Crystal & Space group & System & experimental value & Functional & Result \\
\hline
monoclinic LiGdW2O8 (lithium gadolinium tungstate) & No. 13 & - & - & HSE06 & computed band gap 5.04 eV \\
tetragonal CaY2V2O8 & No. 113 & - & - & r2SCAN+U & volume 12.9 Å³/atom \\
Cu3PtTe2I3 & P-3m1 & - & - & HSE06 & computed least direct gap 0.76 eV \\
monoclinic LaNi2Sn2 & No. 11 & NSP calculation & - & r2SCAN & energy of formation -0.58 eV/atom \\
CsGaS2-mC16 & - & - & - & HSE06 & computed band gap 4.30 eV \\
elpasolite Cs2NaCeCl6 & - & - & - & r2SCAN & density 3.24 g/cm³; energy above competing phases -4 meV/atom; cohesive energy 3.87 eV/atom \\
Na2Ni3S4 & Fmmm & - & - & HSE06 & computed least direct gap 1.97 eV \\
monoclinic Na2S2O7 (sodium disulfate) & No. 5 & - & - & PBE & computed least direct gap 5.01 eV \\
Heusler LiNi2Sn & - & - & volume = 13.25 Å³/atom (diffraction) & PBE & volume 13.6 Å³/atom \\
orthorhombic Pb(OH)2 (lead(II) hydroxide) & No. 58 & - & Pb(OH)2 (orthorhombic): formation enthalpy = -514.6 kJ/mol (298 K) & r2SCAN+rVV10 & energy of formation -1.05 eV/atom \\
NiTi4BN4 & P4/nmm & - & - & r2SCAN & volume 9.4 Å³/atom \\
tetragonal MgNi2O3 & No. 139 & - & - & r2SCAN & energy of formation -1.78 eV/atom \\